Relaxed structures from a DFT study of Mn on Pb's site in PbTiO3 (P4mm)

They can include metastable forms and reference structures, such as a clean host or a free molecule. Learned potentials proposed many of the starting structures, and made any amorphous part.

A periodic cell (MnO36Pb11Ti12, charge +3, net moment 2 μB), relaxed in HSE06 with forces of up to 0.14 eV/Å left:
60
Lattice="7.6846 -3.8423 4.4826 3.8423 7.6846 -4.4826 -3.8423 7.6846 4.4826" pbc="T T T"
Mn 3.906 7.125 -3.993
O 3.89 5.619 -2.827
Ti 5.837 5.723 -2.296
Ti 2.03 9.64 -2.331
O 5.822 5.732 -0.572
O 1.949 5.797 -0.638
O 1.995 9.533 -0.608
Pb 0.178 11.53 0.017
Pb 7.778 3.904 0.103
Pb 0.146 7.576 0.064
Pb 7.761 7.684 0.117
Pb -0.082 3.874 0.163
Pb 3.894 3.923 0.166
Pb 3.911 7.713 0.199
Pb 3.903 11.458 0.154
O 5.812 0.057 1.53
O 10.076 3.816 1.505
O 1.533 -0.041 1.597
O 3.757 1.817 1.654
O 7.766 2.03 1.653
O 5.726 3.843 1.676
O 2.006 3.867 1.727
O 7.763 5.606 1.722
O 3.938 5.791 1.747
O 1.957 7.683 1.679
O 0.009 9.602 1.662
O 1.995 11.53 1.672
O 0.014 2.185 1.818
O -0.038 5.784 1.771
O 3.946 9.596 1.797
O 5.914 7.661 1.857
Ti 9.616 1.838 2.124
Ti 5.75 1.954 2.082
Ti 1.922 9.606 2.138
Ti 1.861 1.952 2.175
Ti 1.903 5.768 2.16
Ti 5.822 5.811 2.168
Ti 5.896 9.732 2.197
O 5.769 -1.707 3.791
O 5.77 1.869 3.794
O 1.921 1.931 3.9
O 1.908 5.836 3.874
O -2.368 6.078 3.905
O 1.894 9.595 3.858
O 6.29 9.927 3.907
O 5.846 5.764 4.007
Pb 3.744 3.797 4.428
Pb 3.718 7.793 4.471
Pb 0.002 7.705 4.57
Ti 5.762 5.775 5.889
O 3.847 2.002 6.012
O 3.862 5.832 5.955
O 1.913 3.895 6.122
O 5.761 3.876 6.074
O -0.021 5.906 6.158
O 5.773 7.66 6.171
O 5.675 0.076 6.265
Ti 5.676 2.06 6.644
Ti 1.988 5.83 6.569
O 4.129 4.603 8.365

A periodic cell (MnO36Pb11Ti12, charge -1, net moment 2 μB), relaxed in HSE06:
60
Lattice="7.6846 -3.8423 4.4826 3.8423 7.6846 -4.4826 -3.8423 7.6846 4.4826" pbc="T T T"
Mn 3.84 7.686 -3.022
O 3.843 5.789 -2.828
Ti 5.802 5.732 -2.387
O 1.893 5.739 -0.66
O 5.805 5.759 -0.656
O 1.999 1.993 -0.622
O 1.907 9.629 -0.648
Pb -0.017 3.838 0.07
Pb 3.844 3.85 0.079
Pb 7.715 3.86 0.069
Pb -0.022 7.681 0.119
Pb 3.856 7.703 0.122
Pb 7.683 7.707 0.105
Pb -0.006 11.534 0.079
Pb 3.866 11.524 0.108
O 1.894 -0.002 1.64
O 5.756 -0.005 1.632
O -0.005 1.897 1.641
O 3.85 1.922 1.63
O 7.677 1.917 1.633
O 5.772 3.847 1.63
O 9.629 3.846 1.648
O 1.909 3.855 1.631
O -0.006 5.758 1.637
O 7.682 5.755 1.647
O -0.001 9.608 1.642
O 3.84 5.757 1.661
O 1.901 7.685 1.663
O 5.776 7.691 1.668
O 3.843 9.61 1.677
O 1.911 11.517 1.66
Ti 5.762 1.925 2.085
Ti 9.568 1.887 2.093
Ti 1.956 1.958 2.083
Ti 1.916 5.763 2.101
Ti 5.758 5.756 2.106
Ti 9.572 5.801 2.105
Ti 1.918 9.603 2.114
Ti 5.77 9.608 2.174
O 1.945 1.943 3.813
O 5.767 1.918 3.813
O 1.904 5.751 3.827
O 5.777 5.759 3.831
O 1.911 9.607 3.84
O 5.693 -1.843 3.861
O -1.84 5.7 3.871
O 5.713 9.543 3.882
Pb -0.012 7.667 4.553
Pb 3.839 7.661 4.58
Pb 3.837 3.833 4.657
O 5.764 0.014 6.137
O 0.01 5.763 6.126
O 5.768 7.671 6.124
O 3.847 1.923 6.177
O 1.914 3.842 6.172
O 5.779 3.842 6.167
O 3.845 5.768 6.169
Ti 5.766 1.926 6.645
Ti 1.93 5.77 6.635
Ti 5.766 5.759 6.636

A periodic cell (MnO36Pb11Ti12, charge +2, net moment 3 μB), relaxed in HSE06 with forces of up to 0.12 eV/Å left:
60
Lattice="7.6846 -3.8423 4.4826 3.8423 7.6846 -4.4826 -3.8423 7.6846 4.4826" pbc="T T T"
Mn 4.036 7.867 -3.335
O 3.95 5.973 -3.039
Ti 5.826 5.691 -2.284
O 2.008 5.8 -0.797
O 5.726 5.604 -0.561
O 1.855 9.618 -0.583
O 1.071 0.926 -0.153
Pb 0.121 11.827 -0.121
Pb -0.005 3.618 0.038
Pb 7.762 3.863 0.041
Pb 0.135 7.516 -0.006
Pb 3.916 3.896 0.144
Pb 7.72 7.677 0.102
Pb 3.852 11.56 0.114
Pb 3.861 7.703 0.202
O 9.83 3.933 1.505
O 5.806 0.055 1.596
O 7.731 2.009 1.625
O 0.042 5.741 1.563
O 1.851 11.557 1.644
O 3.812 1.888 1.728
O 1.917 3.826 1.738
O 5.729 3.849 1.704
O 3.857 5.74 1.712
O 7.677 5.693 1.715
O 5.774 7.625 1.729
O 1.936 7.671 1.655
O -0.038 9.56 1.724
O 3.842 9.619 1.679
O 0.023 1.891 1.89
O 1.844 0.01 1.987
Ti 9.617 1.894 1.971
Ti 5.759 1.899 2.125
Ti 1.858 9.62 2.078
Ti 5.767 9.654 2.127
Ti 1.893 5.76 2.156
Ti 5.765 5.757 2.156
Ti 9.549 5.809 2.186
Ti 2.011 2.025 2.291
O -1.792 5.748 3.734
O 5.781 -1.758 3.776
O 5.81 1.812 3.842
O 5.755 9.603 3.837
O 1.922 9.654 3.804
O 1.847 5.8 3.869
O 1.993 2.002 4.016
O 5.826 5.794 3.98
Pb 3.645 7.816 4.433
Pb -0.363 7.721 4.479
Pb 3.76 3.781 4.595
Ti 5.801 5.795 5.872
O 5.795 3.846 6.014
O 5.801 -0.041 6.116
O 3.864 1.88 6.144
O 3.894 5.839 6.059
O 5.881 7.722 6.081
O 1.927 3.888 6.158
O -0.041 5.822 6.174
Ti 5.806 1.958 6.493
Ti 1.963 5.832 6.552

A periodic cell (MnO36Pb11Ti12, charge +3, net moment 4 μB), relaxed in HSE06 with forces of up to 0.14 eV/Å left:
60
Lattice="7.6846 -3.8423 4.4826 3.8423 7.6846 -4.4826 -3.8423 7.6846 4.4826" pbc="T T T"
Mn 3.837 7.684 -3.18
O 3.841 5.847 -2.847
Ti 5.839 5.698 -2.382
O 1.884 5.667 -0.658
O 5.824 5.727 -0.661
O 1.913 9.719 -0.66
O 1.993 2.024 -0.592
Pb 3.882 3.844 0.084
Pb 7.713 3.844 0.058
Pb -0.023 3.854 0.083
Pb -0.046 7.687 0.117
Pb 7.66 7.72 0.127
Pb -0.009 11.516 0.09
Pb 3.818 7.702 0.187
Pb 3.909 11.531 0.151
O 1.832 0.001 1.635
O 5.761 0.002 1.61
O 0 1.837 1.631
O 3.84 1.898 1.632
O 7.686 1.923 1.639
O 1.894 3.842 1.646
O -0.003 5.758 1.632
O 3.829 5.755 1.608
O 7.682 5.76 1.648
O 5.74 7.684 1.604
O -0.002 9.611 1.639
O 3.842 9.616 1.621
O 5.758 3.836 1.665
O 9.689 3.846 1.656
O 1.92 7.686 1.651
O 1.904 11.533 1.664
Ti 9.536 1.838 2.109
Ti 5.759 1.911 2.099
Ti 1.991 2 2.088
Ti 1.905 5.768 2.099
Ti 5.741 5.753 2.098
Ti 9.539 5.851 2.106
Ti 1.903 9.598 2.11
Ti 5.773 9.604 2.163
O 5.762 1.846 3.823
O 1.964 1.981 3.815
O 1.923 5.744 3.828
O 5.737 5.831 3.819
O 1.93 9.607 3.834
O 5.711 -1.779 3.88
O -1.827 5.645 3.889
O 5.696 9.475 3.869
Pb -0.019 7.673 4.541
Pb 3.819 7.645 4.599
Pb 3.857 3.842 4.653
O 5.781 0.008 6.118
O 0.012 5.782 6.129
O 5.783 7.68 6.123
O 3.849 1.892 6.175
O 5.776 3.84 6.221
O 1.924 3.852 6.212
O 3.856 5.788 6.175
Ti 5.773 1.93 6.66
Ti 1.948 5.79 6.652
Ti 5.77 5.753 6.663

A periodic cell (MnO36Pb11Ti12, charge +2, net moment 3 μB), relaxed in HSE06:
60
Lattice="7.6846 -3.8423 4.4826 3.8423 7.6846 -4.4826 -3.8423 7.6846 4.4826" pbc="T T T"
Mn 3.838 7.683 -3.196
O 3.842 5.85 -2.855
Ti 5.843 5.697 -2.393
O 1.878 5.685 -0.668
O 5.819 5.717 -0.672
O 1.898 9.693 -0.666
O 1.991 1.981 -0.614
Pb -0.023 3.847 0.061
Pb 7.719 3.841 0.052
Pb 3.872 3.853 0.059
Pb -0.031 7.685 0.105
Pb 7.658 7.719 0.107
Pb -0.015 11.533 0.065
Pb 3.898 11.519 0.113
Pb 3.844 7.7 0.175
O 1.83 -0.001 1.627
O 5.768 0.002 1.626
O -0.001 1.832 1.624
O 3.839 1.894 1.636
O 7.686 1.932 1.641
O 1.894 3.838 1.642
O 5.753 3.832 1.643
O 9.691 3.844 1.641
O -0.003 5.758 1.63
O 3.829 5.76 1.615
O 1.924 7.686 1.642
O 5.744 7.681 1.627
O 0 9.606 1.63
O 3.841 9.61 1.63
O 1.9 11.533 1.65
O 7.683 5.744 1.652
Ti 9.535 1.84 2.098
Ti 5.759 1.912 2.099
Ti 1.991 1.997 2.081
Ti 5.742 5.744 2.096
Ti 1.902 5.765 2.089
Ti 9.537 5.844 2.099
Ti 1.904 9.599 2.098
Ti 5.78 9.617 2.156
O 5.765 1.879 3.821
O 1.961 1.973 3.805
O 1.919 5.756 3.813
O 5.746 5.785 3.816
O 1.916 9.608 3.82
O 5.724 -1.838 3.871
O -1.852 5.695 3.871
O 5.721 9.541 3.861
Pb -0.016 7.672 4.529
Pb 3.854 3.85 4.648
Pb 3.817 7.644 4.573
O 5.777 0.003 6.123
O 0.008 5.782 6.131
O 5.785 7.682 6.127
O 3.849 1.897 6.162
O 5.778 3.84 6.184
O 1.915 3.852 6.18
O 3.852 5.782 6.164
Ti 5.768 1.939 6.645
Ti 5.768 5.748 6.644
Ti 1.951 5.778 6.644

A periodic cell (MnO36Pb11Ti12, charge +2, net moment 3 μB), relaxed in DD-RSH-CAM with forces of up to 0.18 eV/Å left:
60
Lattice="7.6846 -3.8423 4.4826 3.8423 7.6846 -4.4826 -3.8423 7.6846 4.4826" pbc="T T T"
Mn 3.909 7.793 -3.339
O 3.901 5.925 -2.976
Ti 5.836 5.718 -2.318
O 1.953 5.747 -0.769
O 5.746 5.651 -0.61
O 1.884 9.646 -0.587
O 1.226 1.04 -0.321
Pb 0.12 11.829 -0.083
Pb 0.137 7.514 0.019
Pb -0.013 3.655 0.063
Pb 7.755 3.873 0.078
Pb 7.713 7.68 0.131
Pb 3.856 11.552 0.125
Pb 3.931 3.902 0.166
Pb 3.876 7.703 0.228
O 5.804 0.049 1.611
O 7.706 1.984 1.616
O 9.744 3.903 1.585
O 0.039 5.754 1.598
O 1.941 7.67 1.638
O 1.874 11.57 1.639
O 3.827 1.916 1.74
O 5.744 3.866 1.707
O 3.869 5.743 1.712
O 7.673 5.725 1.744
O 5.765 7.624 1.742
O -0.033 9.571 1.671
O 3.841 9.616 1.669
O 1.869 0.041 1.825
O 0.016 1.878 1.83
O 1.92 3.824 1.757
Ti 9.579 1.857 2.014
Ti 5.754 1.904 2.136
Ti 1.857 9.629 2.057
Ti 5.764 9.652 2.126
Ti 1.9 5.75 2.151
Ti 5.774 5.762 2.187
Ti 9.558 5.821 2.194
Ti 2.005 2.006 2.275
O -1.823 5.764 3.746
O 5.801 -1.796 3.783
O 5.81 1.822 3.841
O 1.911 9.642 3.771
O 5.76 9.63 3.826
O 1.862 5.812 3.853
O 1.987 1.966 3.986
O 5.805 5.786 4.002
Pb -0.247 7.695 4.492
Pb 3.64 7.81 4.453
Pb 3.765 3.778 4.601
Ti 5.806 5.788 5.873
O 5.789 3.845 6.008
O 5.793 -0.026 6.13
O 3.859 1.892 6.138
O 1.929 3.876 6.146
O 3.894 5.81 6.063
O 5.843 7.697 6.077
O -0.015 5.811 6.169
Ti 5.802 1.972 6.516
Ti 1.977 5.818 6.569

A periodic cell (MnO36Pb11Ti12, charge +1, net moment 4 μB), relaxed in DD-RSH-CAM:
60
Lattice="7.6846 -3.8423 4.4826 3.8423 7.6846 -4.4826 -3.8423 7.6846 4.4826" pbc="T T T"
Mn 3.838 7.684 -3.162
O 3.84 5.852 -2.832
Ti 5.848 5.692 -2.39
O 1.874 5.716 -0.673
O 5.817 5.724 -0.685
O 1.88 9.657 -0.673
O 1.974 1.955 -0.61
Pb -0.033 3.849 0.076
Pb 7.715 3.844 0.07
Pb 3.866 3.866 0.07
Pb -0.027 7.686 0.131
Pb 7.663 7.728 0.103
Pb -0.019 11.526 0.085
Pb 3.887 11.509 0.108
Pb 3.856 7.706 0.207
O 1.829 -0.002 1.639
O 5.774 0.002 1.647
O -0.003 1.831 1.644
O 3.842 1.898 1.641
O 1.899 3.845 1.648
O 5.752 3.838 1.631
O 9.692 3.844 1.647
O 3.834 5.768 1.632
O 1.927 7.688 1.649
O 5.755 7.683 1.648
O 7.688 1.94 1.653
O 7.683 5.74 1.659
O -0.005 5.768 1.658
O -0.001 9.6 1.661
O 3.841 9.602 1.652
O 1.901 11.527 1.664
Ti 9.53 1.842 2.108
Ti 5.762 1.919 2.098
Ti 1.997 1.999 2.078
Ti 5.748 5.745 2.104
Ti 1.902 5.769 2.099
Ti 9.529 5.844 2.107
Ti 1.909 9.6 2.115
Ti 5.782 9.622 2.173
O 5.766 1.912 3.804
O 1.969 1.962 3.783
O 1.918 5.774 3.807
O 5.758 5.761 3.808
O 1.919 9.599 3.822
O 5.731 -1.871 3.864
O -1.869 5.732 3.873
O 5.733 9.569 3.865
Pb 3.823 7.64 4.579
Pb 0.006 7.666 4.552
Pb 3.85 3.845 4.664
O 0.008 5.785 6.144
O 5.779 0.005 6.153
O 3.845 1.908 6.179
O 1.912 3.849 6.177
O 5.771 3.842 6.185
O 3.852 5.777 6.181
O 5.784 7.682 6.155
Ti 5.761 1.942 6.661
Ti 5.765 5.743 6.662
Ti 1.952 5.769 6.652

A periodic cell (MnO36Pb11Ti12, charge +3), relaxed in DD-RSH-CAM with forces of up to 0.28 eV/Å left:
60
Lattice="7.6846 -3.8423 4.4826 3.8423 7.6846 -4.4826 -3.8423 7.6846 4.4826" pbc="T T T"
O 3.906 5.732 -2.905
Ti 2.042 9.607 -2.361
Ti 5.837 5.776 -2.32
O 1.966 5.806 -0.684
O 1.982 9.511 -0.654
O 5.805 5.756 -0.61
Pb 0.216 11.502 0.007
Pb 7.766 3.919 0.109
Pb 0.162 7.567 0.092
Pb 7.767 7.658 0.115
Pb -0.064 3.894 0.211
Pb 3.889 3.938 0.205
Pb 3.907 7.71 0.209
Pb 3.908 11.465 0.178
Mn -0.035 14.773 0.339
O 5.791 0.06 1.546
O 9.982 3.789 1.459
O 1.648 -0.012 1.628
O 7.743 2.007 1.649
O 0.012 9.595 1.641
O 3.778 1.858 1.68
O 2.002 3.876 1.743
O 5.736 3.869 1.703
O 7.74 5.649 1.705
O 1.966 7.687 1.692
O 1.957 11.541 1.664
O 0.026 2.158 1.83
O -0.023 5.781 1.772
O 3.941 5.8 1.75
O 3.939 9.623 1.798
O 5.887 7.694 1.881
Ti 9.595 1.858 2.093
Ti 5.749 1.957 2.099
Ti 1.924 9.617 2.148
Ti 1.863 1.919 2.207
Ti 1.916 5.769 2.185
Ti 5.825 5.802 2.184
Ti 5.9 9.697 2.166
O 5.74 -1.733 3.765
O 5.779 1.868 3.798
O 1.92 1.932 3.923
O 1.941 5.831 3.889
O -2.382 6.023 3.868
O 1.897 9.603 3.852
O 6.32 9.954 3.888
O 5.834 5.759 4.006
Pb 3.738 3.778 4.451
Pb 3.68 7.803 4.502
Pb -0.043 7.716 4.63
Ti 5.771 5.785 5.876
O 3.847 1.991 6.008
O 3.886 5.837 6.036
O 1.935 3.883 6.117
O 5.762 3.878 6.079
O -0.012 5.872 6.132
O 5.823 7.687 6.104
O 5.701 0.064 6.224
Ti 5.676 2.05 6.628
Ti 1.98 5.829 6.556
O 4.135 4.49 8.559

A periodic cell (MnO36Pb11Ti12, charge +3, net moment 2 μB), relaxed in DD-RSH-CAM with forces of up to 0.12 eV/Å left:
60
Lattice="7.6846 -3.8423 4.4826 3.8423 7.6846 -4.4826 -3.8423 7.6846 4.4826" pbc="T T T"
Mn 3.925 7.108 -3.999
O 3.895 5.623 -2.833
Ti 5.838 5.71 -2.292
Ti 2.037 9.638 -2.342
O 1.946 5.79 -0.664
O 5.823 5.721 -0.584
O 2.008 9.536 -0.632
Pb 0.188 11.512 0.024
Pb 7.77 3.912 0.133
Pb 0.158 7.582 0.076
Pb 7.761 7.673 0.131
Pb -0.098 3.89 0.175
Pb 3.895 3.938 0.195
Pb 3.924 7.727 0.229
Pb 3.91 11.449 0.181
O 5.799 0.056 1.535
O 10.066 3.81 1.504
O 1.543 -0.058 1.603
O 0.011 9.598 1.638
O 3.749 1.826 1.651
O 7.759 2.016 1.658
O 5.732 3.85 1.687
O 1.996 3.879 1.734
O 7.758 5.618 1.73
O 1.961 7.682 1.678
O 1.987 11.52 1.68
O 0.016 2.167 1.784
O -0.037 5.793 1.769
O 3.943 5.793 1.759
O 3.945 9.605 1.803
O 5.907 7.667 1.879
Ti 9.616 1.838 2.112
Ti 5.749 1.95 2.081
Ti 1.918 9.601 2.142
Ti 1.855 1.965 2.165
Ti 1.898 5.773 2.17
Ti 5.822 5.808 2.188
Ti 5.907 9.726 2.217
O 5.751 -1.695 3.774
O 5.759 1.861 3.779
O 1.909 1.937 3.874
O 1.907 5.841 3.873
O -2.368 6.088 3.888
O 1.883 9.586 3.85
O 6.322 9.942 3.905
O 5.842 5.76 4.012
Pb 3.729 3.786 4.444
Pb 3.696 7.791 4.484
Pb -0.004 7.696 4.593
O 3.859 5.838 5.939
Ti 5.75 5.781 5.882
O 3.846 2 6.019
O 1.924 3.886 6.127
O 5.753 3.876 6.062
O 5.78 7.659 6.144
O 5.688 0.073 6.25
O -0.021 5.886 6.153
Ti 5.672 2.072 6.638
Ti 1.981 5.826 6.568
O 4.181 4.639 8.338

A periodic cell (MnO36Pb11Ti12, charge -1, net moment 2 μB), relaxed in DD-RSH-CAM with forces of up to 0.17 eV/Å left:
60
Lattice="7.6846 -3.8423 4.4826 3.8423 7.6846 -4.4826 -3.8423 7.6846 4.4826" pbc="T T T"
Mn 3.842 7.688 -3.036
O 3.825 5.8 -2.82
Ti 5.826 5.706 -2.368
O 1.868 5.733 -0.664
O 5.822 5.735 -0.661
O 1.886 9.653 -0.656
O 1.985 1.968 -0.644
Pb 0.004 3.778 0.119
Pb 3.844 3.833 0.136
Pb 7.77 3.846 0.073
Pb -0.022 7.685 0.131
Pb 3.869 7.71 0.144
Pb 7.662 7.743 0.096
Pb 3.898 11.502 0.101
Pb -0.013 11.592 0.089
O 1.888 -0.072 1.641
O 5.787 -0.009 1.64
O -0.073 1.891 1.645
O 3.91 1.918 1.619
O 7.694 1.922 1.628
O 5.787 3.848 1.645
O 1.913 3.91 1.625
O 7.691 5.748 1.644
O -0.013 5.784 1.649
O 1.906 7.697 1.633
O 5.787 7.681 1.646
O -0.008 9.607 1.646
O 3.83 9.621 1.648
O 1.894 11.528 1.65
O 9.636 3.829 1.658
O 3.856 5.774 1.654
Ti 5.753 1.922 2.095
Ti 9.54 1.86 2.12
Ti 5.764 5.745 2.1
Ti 1.91 5.755 2.092
Ti 9.549 5.825 2.118
Ti 1.903 9.602 2.097
Ti 5.775 9.615 2.102
Ti 1.945 1.947 2.195
O 5.709 -1.863 3.834
O 5.752 1.919 3.806
O -1.858 5.709 3.842
O 1.925 5.76 3.806
O 5.774 5.771 3.806
O 1.932 9.597 3.803
O 5.714 9.552 3.799
O 1.949 1.949 3.984
Pb 3.825 3.821 4.634
Pb 3.81 7.645 4.573
Pb -0.074 7.693 4.595
O 5.758 0.014 6.15
O 0.01 5.756 6.144
O 5.772 7.685 6.134
O 3.857 1.921 6.158
O 1.918 3.858 6.154
O 5.776 3.851 6.159
O 3.855 5.777 6.154
Ti 5.773 1.935 6.632
Ti 1.943 5.78 6.624
Ti 5.766 5.751 6.627

A periodic cell (MnO36Pb11Ti12, charge -1, net moment 4 μB), relaxed in DD-RSH-CAM:
60
Lattice="7.6846 -3.8423 4.4826 3.8423 7.6846 -4.4826 -3.8423 7.6846 4.4826" pbc="T T T"
Mn 3.849 7.694 -3.765
O 3.82 5.77 -2.812
Ti 5.782 5.746 -2.353
O 1.853 1.856 -0.627
O 1.894 5.776 -0.642
O 5.779 5.761 -0.644
O 1.903 9.609 -0.641
Pb 7.75 3.839 0.109
Pb -0.01 7.688 0.144
Pb 3.867 7.715 0.148
Pb 7.668 7.721 0.122
Pb 3.87 11.503 0.134
Pb -0.021 11.571 0.139
Pb 0.001 3.797 0.171
Pb 3.837 3.838 0.168
O 3.912 1.914 1.63
O 7.696 1.918 1.631
O 1.917 3.914 1.639
O 7.692 5.758 1.635
O 1.926 7.7 1.646
O 1.9 -0.072 1.657
O 5.794 -0.021 1.676
O -0.072 1.901 1.66
O 9.609 3.828 1.661
O 5.778 3.851 1.653
O -0.019 5.795 1.699
O 3.86 5.784 1.652
O 5.785 7.689 1.656
O -0.017 9.594 1.696
O 3.837 9.618 1.665
O 1.902 11.522 1.653
Ti 5.769 1.919 2.107
Ti 9.587 1.905 2.137
Ti 1.913 5.769 2.114
Ti 5.776 5.757 2.103
Ti 9.588 5.786 2.13
Ti 1.905 9.607 2.122
Ti 5.792 9.629 2.082
Ti 1.926 1.926 2.218
O 5.824 -1.984 3.84
O 5.763 1.935 3.816
O 1.949 5.762 3.823
O 5.78 5.766 3.807
O 1.941 9.597 3.825
O 5.825 9.653 3.79
O -1.992 5.817 3.853
O 1.939 1.939 4.012
Pb 3.828 3.821 4.568
Pb -0.054 7.687 4.649
Pb 3.834 7.667 4.615
O 3.858 1.93 6.115
O 5.755 3.849 6.133
O 1.927 3.856 6.114
O 3.849 5.759 6.12
O 5.746 0.019 6.177
O 0.012 5.741 6.168
O 5.754 7.675 6.166
Ti 5.75 1.949 6.634
Ti 5.74 5.736 6.633
Ti 1.952 5.753 6.621

A periodic cell (MnO36Pb11Ti12, charge +3, net moment 4 μB), relaxed in DD-RSH-CAM:
60
Lattice="7.6846 -3.8423 4.4826 3.8423 7.6846 -4.4826 -3.8423 7.6846 4.4826" pbc="T T T"
Mn 3.837 7.685 -3.167
O 3.841 5.849 -2.836
Ti 5.837 5.699 -2.381
O 1.872 5.659 -0.668
O 5.832 5.718 -0.671
O 1.902 9.729 -0.668
O 1.986 2.01 -0.61
Pb -0.02 3.849 0.098
Pb 3.879 3.849 0.1
Pb 7.72 3.841 0.081
Pb -0.041 7.683 0.138
Pb -0.013 11.525 0.103
Pb 3.822 7.702 0.202
Pb 7.654 7.722 0.153
Pb 3.911 11.526 0.17
O 1.831 0 1.643
O 5.76 0.001 1.607
O 0 1.836 1.638
O 3.84 1.903 1.631
O 7.685 1.917 1.638
O 1.898 3.84 1.645
O -0.002 5.755 1.629
O 3.831 5.763 1.613
O 7.685 5.768 1.647
O 5.739 7.685 1.605
O -0.001 9.614 1.64
O 3.842 9.615 1.621
O 5.759 3.837 1.662
O 9.689 3.847 1.668
O 1.925 7.686 1.653
O 1.91 11.534 1.661
Ti 9.535 1.838 2.108
Ti 5.76 1.91 2.096
Ti 1.99 1.999 2.086
Ti 1.903 5.763 2.095
Ti 5.746 5.752 2.097
Ti 9.541 5.85 2.109
Ti 1.901 9.6 2.11
Ti 5.778 9.606 2.157
O 5.762 1.845 3.808
O 1.97 1.988 3.803
O 1.92 5.744 3.812
O 5.742 5.825 3.806
O 1.929 9.608 3.821
O 5.715 -1.79 3.862
O -1.83 5.654 3.871
O 5.704 9.494 3.852
Pb 3.819 7.645 4.621
Pb -0.026 7.674 4.551
Pb 3.859 3.844 4.679
O 5.779 0.007 6.112
O 0.01 5.773 6.124
O 5.779 7.681 6.122
O 3.85 1.891 6.166
O 5.777 3.839 6.215
O 1.917 3.852 6.201
O 3.852 5.789 6.166
Ti 1.946 5.79 6.644
Ti 5.774 1.929 6.654
Ti 5.767 5.753 6.656

A periodic cell (MnO36Pb11Ti12, charge +2, net moment 5 μB), relaxed in DD-RSH-CAM:
60
Lattice="7.6846 -3.8423 4.4826 3.8423 7.6846 -4.4826 -3.8423 7.6846 4.4826" pbc="T T T"
Mn 3.838 7.683 -3.174
O 3.841 5.851 -2.846
Ti 5.844 5.694 -2.393
O 1.871 5.681 -0.681
O 5.823 5.711 -0.686
O 1.894 9.696 -0.679
O 1.995 1.98 -0.628
Pb -0.023 3.848 0.074
Pb 7.717 3.84 0.069
Pb 3.872 3.853 0.07
Pb -0.031 7.685 0.123
Pb 7.659 7.722 0.12
Pb -0.015 11.532 0.08
Pb 3.898 11.518 0.126
Pb 3.845 7.699 0.197
O 1.829 -0.002 1.635
O 5.766 0.002 1.625
O -0.001 1.831 1.632
O 3.84 1.899 1.633
O 7.685 1.927 1.639
O 1.897 3.839 1.639
O 5.755 3.833 1.64
O 9.692 3.844 1.648
O -0.003 5.758 1.628
O 3.831 5.765 1.615
O 7.683 5.751 1.648
O 1.927 7.686 1.641
O 5.744 7.682 1.627
O -0.001 9.607 1.63
O 3.841 9.606 1.628
O 1.905 11.532 1.647
Ti 9.532 1.839 2.098
Ti 5.759 1.913 2.095
Ti 1.993 1.999 2.08
Ti 5.746 5.744 2.095
Ti 1.903 5.763 2.086
Ti 9.536 5.845 2.099
Ti 1.904 9.6 2.096
Ti 5.779 9.617 2.155
O 5.766 1.879 3.805
O 1.965 1.978 3.791
O 1.919 5.756 3.797
O 5.748 5.782 3.801
O 5.718 9.541 3.848
O 1.916 9.608 3.805
O 5.719 -1.837 3.857
O -1.848 5.696 3.856
Pb -0.015 7.673 4.544
Pb 3.816 7.642 4.587
Pb 3.853 3.851 4.669
O 5.774 0.004 6.121
O 0.007 5.777 6.127
O 5.781 7.682 6.126
O 3.848 1.899 6.161
O 5.778 3.84 6.184
O 1.915 3.851 6.179
O 3.85 5.78 6.165
Ti 5.769 1.936 6.642
Ti 5.769 5.749 6.641
Ti 1.946 5.778 6.641

A periodic cell (MnO36Pb11Ti12, net moment 5 μB), relaxed in HSE06:
60
Lattice="7.6846 -3.8423 4.4826 3.8423 7.6846 -4.4826 -3.8423 7.6846 4.4826" pbc="T T T"
Mn 3.835 7.677 -3.809
O 3.839 5.784 -2.811
Ti 5.778 5.754 -2.344
O 1.852 1.849 -0.611
O 1.908 5.767 -0.623
O 5.77 5.762 -0.628
O 1.918 9.611 -0.628
Pb -0.015 3.81 0.12
Pb 7.742 3.841 0.103
Pb 3.859 3.855 0.117
Pb -0.003 7.694 0.131
Pb 3.849 7.704 0.147
Pb 7.682 7.693 0.128
Pb 3.844 11.52 0.136
Pb -0.014 11.562 0.128
O 3.837 1.906 1.649
O 3.843 5.76 1.649
O 1.891 -0.006 1.657
O 5.778 -0.011 1.675
O -0.006 1.891 1.656
O 7.693 1.93 1.658
O 1.911 3.84 1.653
O 5.755 3.842 1.654
O 9.628 3.843 1.665
O 7.693 5.749 1.659
O -0.013 5.773 1.691
O 1.928 7.691 1.668
O 5.775 7.698 1.673
O -0.009 9.597 1.701
O 3.852 9.62 1.682
O 1.903 11.532 1.672
Ti 1.928 1.931 2.109
Ti 5.767 1.918 2.109
Ti 9.595 1.91 2.144
Ti 1.908 5.767 2.118
Ti 5.766 5.761 2.116
Ti 9.595 5.779 2.138
Ti 1.914 9.607 2.143
Ti 5.795 9.636 2.147
O 1.934 1.93 3.826
O 5.763 1.926 3.826
O 1.936 5.764 3.834
O 5.765 5.756 3.832
O 5.838 -1.984 3.858
O -1.99 5.832 3.868
O 1.926 9.602 3.858
O 5.852 9.683 3.861
Pb 3.847 3.846 4.566
Pb -0.036 7.672 4.598
Pb 3.833 7.671 4.604
O 3.846 1.919 6.111
O 1.922 3.846 6.112
O 5.755 3.843 6.126
O 3.846 5.766 6.117
O 5.764 0.005 6.166
O 0.003 5.763 6.165
O 5.763 7.682 6.175
Ti 5.744 1.948 6.637
Ti 1.952 5.747 6.626
Ti 5.747 5.738 6.641
